- Cu<sub>3</sub>Nb<sub>2</sub>Ni<sub>3</sub>Ru<sub>3</sub>Ta [No. 2]: hybrid DFT (HSE06) volume 13 Å3/atom
- 2H-Si<sub>0.5</sub>Ge<sub>0.5</sub>, under an applied pressure of 4 GPa: PET-MAD-S 1.6 (machine-learned potential) volume 20 Å3/atom
- Au [No. 229]: SCAN volume 17 Å3/atom; vs lab value: Au (Fm-3m): volume = 16.88 Å³/atom (293 K, diffraction)
- BeMgPbSnTe<sub>4</sub> [No. 10]: DFT (PBEsol) volume 27 Å3/atom
- CdGeS<sub>4</sub>Tl<sub>2</sub> [No. 121]: hybrid DFT (HSE06) volume 26 Å3/atom
- NaSnAs [R3m]: DFT (PBEsol) volume 27 Å3/atom
- ordered Sc<sub>0.5</sub>Al<sub>0.5</sub>N [No. 166], under an applied pressure of 2.5 GPa: GAM volume 10 Å3/atom
- Ba2GeTe4 [P21/m]: hybrid DFT (HSE06) volume 39 Å3/atom
- B1 CaSe: DFT (PBEsol) volume 25 Å3/atom
- CNNb<sub>2</sub>Ru<sub>2</sub> [No. 44]: DFT (PBEsol) volume 12 Å3/atom
- chalcopyrite CdSb<sub>2</sub>Sn, -2.4% equibiaxial strain in (100): DFT (PBEsol) volume 34 Å3/atom
- Pb<sub>3</sub>PtSr [No. 107], under an applied pressure of 5 GPa: DFT (PBEsol) volume 27 Å3/atom
- AlN [No. 136], -3% [110] uniaxial strain: PET-MAD-S 1.6 (machine-learned potential) volume 11 Å3/atom; vs lab value: unstrained AlN (P63mc): volume = 10.43 Å³/atom (diffraction)
- CdMgTe<sub>3</sub>Zn [No. 160]: DFT (PBEsol) volume 32 Å3/atom
- Ba<sub>2</sub>Ga<sub>4</sub>SSe<sub>3</sub>Te<sub>4</sub> [No. 6]: DFT (r2SCAN) volume 33 Å3/atom
- Ga<sub>2</sub>Sr [No. 194]: PET-OMAD-S (machine-learned potential) volume 23 Å3/atom
- BaMn<sub>2</sub>O<sub>8</sub>Sr<sub>2</sub> [No. 160]: hybrid DFT (HSE06) volume 14 Å3/atom
- CdMgS<sub>4</sub>Zn<sub>2</sub> [No. 160], -3.6% [11-20] uniaxial strain: DFT (LDA) volume 20 Å3/atom
- Cs<sub>2</sub>NbO<sub>6</sub>Ta [No. 160]: DFT (PBEsol) volume 15 Å3/atom
- CrN<sub>2</sub>RuTa<sub>2</sub> [No. 99]: r2SCAN+rVV10 volume 11 Å3/atom
- HgPb<sub>2</sub>S<sub>6</sub>Sn<sub>3</sub> [No. 12]: optB88-vdW volume 27 Å3/atom
- BiSb<sub>3</sub>Sc<sub>4</sub>Te<sub>4</sub> [No. 107]: r2SCAN+SOC volume 28 Å3/atom
- antiperovskite FLi<sub>3</sub>Se: DFT (PBEsol) volume 12 Å3/atom
- beta-Ti3Au [Pm-3n]: r2SCAN+D3(BJ)-ATM volume 16 Å3/atom; vs lab value: volume = 16.54 Å³/atom (diffraction)
- Cd3ZnS4 [P-43m]: SG4 volume 23 Å3/atom
- Ag<sub>3</sub>Au<sub>2</sub>Sn [No. 5]: MACE-MPA-0 (machine-learned potential) volume 19 Å3/atom
- H<sub>4</sub>LiNa<sub>3</sub>Te<sub>4</sub> [No. 1]: DFT (r2SCAN) (remark: doubtful) volume 29 Å3/atom
- BeMgTe<sub>4</sub>Zn<sub>2</sub> [No. 156]: DFT (r2SCAN) volume 28 Å3/atom
- Nb<sub>2</sub>PdS<sub>4</sub>SeTe [No. 8]: rVV10 volume 22 Å3/atom
- SrCO3 [R3m], +1% uniaxial strain along [1-100]: MACE-MPA-0 (machine-learned potential) volume 14 Å3/atom; vs lab value: unstrained SrCO3 (Pnma): volume = 12.76 Å³/atom (diffraction)
- BaO<sub>6</sub>SSe [No. 146]: rVV10 volume 22 Å3/atom
- Ag<sub>2</sub>Cu<sub>3</sub>Ta [No. 99]: DFT (LDA) volume 14 Å3/atom